Simulation summary

PET-OMat-S (machine-learned potential) predicts that orthorhombic HfW₂TiO₈ (space group Pmmm) (remark: doubtful: it relaxed to a cell whose proportions differ from the given one's by over 8%; without LO-TO splitting) has a top zone-centre optical mode of 799 cm^-1.
PET-OMAD-S (machine-learned potential) gives WMoO6 (space group P4mm) (remark: without LO-TO splitting) a top zone-centre optical mode of 997 cm^-1.
PBE+D3(BJ) predicts that tetragonal CaBiS₂F (space group P4/nmm) (remark: without LO-TO splitting) has a top zone-centre optical mode of 387 cm^-1.
MACE-MPA-0 (machine-learned potential) gives hexagonal Mg₂Pd (space group P6₂22) (remark: without LO-TO splitting) a top zone-centre optical mode of 266 cm^-1.
SevenNet-0 (machine-learned potential) predicts that cubic CsNbSe₃ (space group Pm3̄m) (remark: without LO-TO splitting) has a top zone-centre optical mode of 115 cm^-1.
Tersoff (force field) predicts that orthorhombic SiGe (space group Pmm2) (+1.5% biaxial strain parallel to (001)) (remark: without LO-TO splitting) has a top zone-centre optical mode of 493 cm^-1. Experiment gives Si0.5Ge0.5 (diamond-type random alloy, Fd-3m) a highest zone-centre phonon of 490 cm⁻¹ (film, 300 K, Raman scattering).
WC gives Cs₂SnI₆ double perovskite (-3% biaxial strain parallel to (001), zero out-of-plane strain) (remark: without LO-TO splitting) a top zone-centre optical mode of 173 cm^-1.
SevenNet-0+D3(BJ) (machine-learned potential) predicts that KLaSn2O6 (space group Amm2) (remark: without LO-TO splitting) has a top zone-centre optical mode of 741 cm^-1.
PBEsol gives tetragonal TiO₂ (space group P4₂/nmc) (in the ZrO₂ lattice) (remark: without LO-TO splitting) a top zone-centre optical mode of 562 cm^-1. Experimentally, unstrained TiO2 (rutile, P42/mnm) has a highest zone-centre phonon of 826 cm⁻¹ (B2g, highest Raman-active mode).
optB88-vdW gives trigonal HfTe₂ (space group P3̄m1) (remark: without LO-TO splitting) a top zone-centre optical mode of 165 cm^-1.
SevenNet-l3i5 (machine-learned potential) gives V4S7Se (space group R3m) (remark: without LO-TO splitting) a top zone-centre optical mode of 386 cm^-1.
rigid-ion Morse (force field) predicts that cubic CaSrTi₂O₆ (space group Fm3̄m) (remark: without LO-TO splitting) has a top zone-centre optical mode of 899 cm^-1.
r2SCAN predicts that orthorhombic LaAu (space group Cmcm) (external pressure of 2 GPa) (remark: without LO-TO splitting) has a top zone-centre optical mode of 127 cm^-1.
PET-OMat-S (machine-learned potential) predicts that RbZn4As3 (space group P4/mmm) (-1.5% biaxial strain in the (001) plane) (remark: without LO-TO splitting) has a top zone-centre optical mode of 217 cm^-1.
PET-OMat-S (machine-learned potential) predicts that a free-standing 2D crystal of KBiCl₄ (remark: without LO-TO splitting) has a top zone-centre optical mode of 238 cm^-1.
PBEsol gives tetragonal Al₅As₂Sb₃ (space group I4̄m2) (+1% biaxial strain parallel to (001)) (remark: without LO-TO splitting) a top zone-centre optical mode of 346 cm^-1.
PET-OMAD-S (machine-learned potential) gives tetragonal PbSiC₂ (space group P4̄m2) (remark: without LO-TO splitting) a top zone-centre optical mode of 678 cm^-1.
SevenNet-0 (machine-learned potential) gives trigonal TiYO₃ (space group P3m1) (remark: doubtful: it relaxed to a cell whose proportions differ from the given one's by over 8%; without LO-TO splitting) a top zone-centre optical mode of 640 cm^-1. Experimentally, TiYO3 (Pnma) has a highest zone-centre phonon of 650 cm⁻¹ (single crystal, 80 K, polarized Raman scattering).
LDA predicts that trigonal MgZnO₂ (space group P3m1) (remark: without LO-TO splitting) has a top zone-centre optical mode of 560 cm^-1.
PBE predicts that Li2TaPO6 (space group P4/m) (at 4 GPa) (remark: without LO-TO splitting) has a top zone-centre optical mode of 948 cm^-1.
PBEsol gives KInS2 (space group R-3m) (+1.5% biaxial strain in the (0001) plane, other dimensions held) (remark: without LO-TO splitting) a top zone-centre optical mode of 270 cm^-1.
GFN1-xTB (tight binding) predicts that orthorhombic Mo₃SnS₈ (space group Pmm2) (remark: doubtful: it relaxed to a cell whose proportions differ from the given one's by over 8%; without LO-TO splitting) has a top zone-centre optical mode of 395 cm^-1.
PBE+D3(BJ) predicts that 3R-MoSe₂ (space group R3m) (+2% biaxial strain parallel to (0001)) (remark: without LO-TO splitting) has a top zone-centre optical mode of 340 cm^-1. As measured, MoSe2 (monolayer, P63/mmc) has a highest zone-centre phonon of 355.1 cm⁻¹ (monolayer, 4 K, near-resonant Raman).
PET-OMAD-S (machine-learned potential) predicts that monoclinic SnGe₂S₃ (space group Cm) (remark: without LO-TO splitting) has a top zone-centre optical mode of 231 cm^-1.
PBEsol gives MgCl2 (space group Pnnm) (remark: without LO-TO splitting) a top zone-centre optical mode of 319 cm^-1.
PBE predicts that CdHgSeTe (space group R3m) (+1% biaxial strain in the (0001) plane) (remark: without LO-TO splitting) has a top zone-centre optical mode of 147 cm^-1.
MACE-MPA-0 (machine-learned potential) gives hexagonal LaIr₃Ge₂ (space group P6/mmm) (+1.5% [11̄00] uniaxial strain) (remark: without LO-TO splitting) a top zone-centre optical mode of 228 cm^-1.
PBEsol predicts that tetragonal BSbO₄ (space group I4₁/amd) (remark: without LO-TO splitting) has a top zone-centre optical mode of 957 cm^-1.
MACE-MPA-0 (machine-learned potential) predicts that trigonal MgCd₂O₃ (space group P3̄m1) (+2% biaxial strain parallel to (0001)) (remark: without LO-TO splitting) has a top zone-centre optical mode of 477 cm^-1.
EAM (force field) gives hcp Ni (remark: without LO-TO splitting) a top zone-centre optical mode of 321 cm^-1.
PBE predicts that ScTaO4 (space group P-4m2) (remark: without LO-TO splitting) has a top zone-centre optical mode of 663 cm^-1.
PET-MAD-S 1.6 (machine-learned potential) gives cubic SrTiO₃ (space group Pm3̄m) (external pressure of 12 GPa) (remark: without LO-TO splitting) a top zone-centre optical mode of 592 cm^-1. In experiments on SrTiO3 (cubic perovskite, Pm-3m) at ambient pressure, the highest zone-centre phonon is 546 cm⁻¹ (earlier experimental reports).